Compound	Symmetry	Case	Theory	Remark	Average volume per atom [A^3/atom]	measured
ZrTiCo2Si4	Pm	+1% biaxial strain in the (100) plane	DFT (PBEsol)	-	13	-
GdCoAgB2	I-4m2	-	DFT (PBEsol)	-	13	-
MgAg	R-3m	-4.5% (0001) biaxial strain	EAM (force field)	doubtful: it relaxed to a cell whose proportions differ from the given one's by over 8%	18	unstrained MgAg (Pm-3m): volume = 18.00 Å³/atom (diffraction)
BaPbZrNbO6	P4mm	-	SevenNet-0 (machine-learned potential)	-	15	-
InSb3Se3Te3	R3m	-	PBE+D3(BJ)	-	29	-
Mg6S4TeSe	P3	-2.4% (0001) biaxial strain	DFT (PBEsol)	-	24	-
In2TaVO8	Amm2	[010] axis strained uniaxially by +1.2%	DFT (PBEsol)	-	14	-
KLiSnN2	P-4m2	-0.5% (100) biaxial strain	r2SCAN meta-GGA	-	17	-
NiRu	P4/mmm	-	DFT (PBEsol)	-	12	-
In2AsAl2N5	R3m	-	PET-OMat-S (machine-learned potential)	-	13	-
sodium indium double tungstate (NaInW2O8)	P2/c	ordering with P2/c symmetry, 100% of pairs unlike	r2SCAN meta-GGA	-	12	NaInW2O8 (P2/c): volume = 12.27 Å³/atom (diffraction)
Sb2SeTe2	R3m	[1-100] axis strained uniaxially by -0.5%	PBE+D3(BJ)	-	30	unstrained Sb2SeTe2 (R-3m): volume = 30.32 Å³/atom (302 K, diffraction)